DFT results

HSEsol gives spinel mercury chromium selenide a local spin moment on Cr of 2.99 μ_B. Measurements on it find an ordered moment of 3 μB (for Cr, 2 K, saturation magnetization per Cr ion).
r²SCAN gives tetragonal Ti₂Na₂Sb₂O [I4/mmm] a local spin moment on Ti of 0.54 μ_B.
GGA-PBE predicts that alpha-yttrium has an elastic stiffness constant C33 of 80.9 GPa, an elastic stiffness constant C44 of 25.3 GPa and an elastic stiffness constant C66 of 26.1 GPa. Experimentally, it has a C33 of 76.6 GPa (hcp, single crystal, 350 K), a C44 of 24.3 GPa (295 K, measured values compiled by Hearmon) and a C66 of 24.7 GPa (hexagonal, single crystal, 298 K).
SCAN predicts that corundum-type Mg4Ta2O9 [P-3c1] has a formation energy from the elements of -3.12 eV/atom.
GGA-PBE predicts that perite BiPbO₂Cl has a cell parameter a of 5.716 Å, a length of lattice vector b of 12.719 Å and a lattice constant c of 5.655 Å. Experimentally, it has a = 5.627, b = 12.425, c = 5.575 Å (diffraction, on the paper's own axes).
RPBE gives α-beryllium hydride a theoretical energy gap of 5.87 eV.
rev-vdW-DF2 predicts that PdH [Fm-3m] has a bulk modulus B of 185 GPa. When PdH (Fm-3m) is measured, the bulk modulus is 187 GPa (polycrystal, X-ray diffraction in a diamond anvil cell).
HSE06+D3 predicts that hexagonal calcium zinc oxysulfide [P6₃mc] has a formation energy from the elements of -2.06 eV/atom.
B3LYP predicts that rock-salt europium telluride has a formation energy from the elements of -2.00 eV/atom. As measured, EuTe (Fm-3m) has a formation enthalpy of -389.9 kJ/mol (rock-salt, 298 K).
r²SCAN predicts that B2 zirconium cobalt [Pm3̄m] has a total magnetic moment per atom of 0.49 μB/atom.
SCAN gives orthorhombic Ag₈GeS₆ (remark: it relaxed far from the starting structure) a V/N of 20.0 Å³ per atom. In experiments on it, the volume is 19.99 Å³/atom (diffraction).
r²SCAN+rVV10 predicts that orthorhombic chromium(III) oxychloride [Pmmn] has an energy of cohesion of 4.70 eV/atom.
B3LYP gives zircon-type LuPO4 [I41/amd] a cell parameter a of 6.867 Å and a lattice constant c of 6.000 Å. Experimentally, LuPO4 (I41/amd) has a = 6.785, c = 5.947 Å (xenotime, single crystal, single-crystal X-ray diffraction).
DFT-LDA predicts that Cu₃Ba₄Ge₂₀ clathrate has a formation energy from the elements of -0.33 eV/atom.
vdW-DF-cx gives dwornikite (NiSO₄·H₂O) a V/N of 9.4 Å³ per atom. In experiments on it, the volume is 9.50 Å³/atom (193 K, diffraction).
r²SCAN0 gives skutterudite CoAs3 [Im-3] (on the r2SCAN structure) a theoretical energy gap of 1.27 eV. Experiment gives CoAs3 (Im-3) a band gap of 0.25 eV (thermal gap, approximate).
rev-vdW-DF2 predicts that tetragonal calcium tungstate [I4₁/a] has a formation energy from the elements of -2.82 eV/atom. When it is measured, the formation enthalpy is -387 kcal/mol (298 K).
HSEsol predicts that AuSe [C2/m] has a V/N of 23.9 Å³ per atom. When it is measured, the volume is 23.02 Å³/atom (diffraction).
r²SCANh gives monoclinic mercurous sulfate [P2/c] a formation energy from the elements of -1.07 eV/atom. As measured, Hg2SO4 (P2/c) has a formation enthalpy of -1.0986 eV/atom (298 K).
r²SCAN0 predicts that orthorhombic Ca₁₀Ge₁₆B₆O₅₁ [Pba2] (on the r2SCAN structure) has a theoretical energy gap of 6.10 eV.
G₀W₀@HSE06 with spin-orbit coupling gives spinel zinc ferrite (on the r2SCAN+U structure) a theoretical energy gap of 3.71 eV. Experiment gives it a band gap of 1.92 eV (spinel).
vdW-DF-cx predicts that cubic Ru₄LaSb₁₂ [Im3̄] has a bulk modulus B of 105 GPa. Experiment gives it a bulk modulus of 98 GPa.
vdW-DF3-opt2 gives cubic barium hexaboride [Pm3̄m] a formation energy from the elements of -0.46 eV/atom. As measured, it has a formation enthalpy of -79.6 kcal/mol (298 K).
revTPSS gives fcc iridium a cell parameter a of 3.826 Å. Measurements on it find a = 3.839 Å (fcc, synthetic).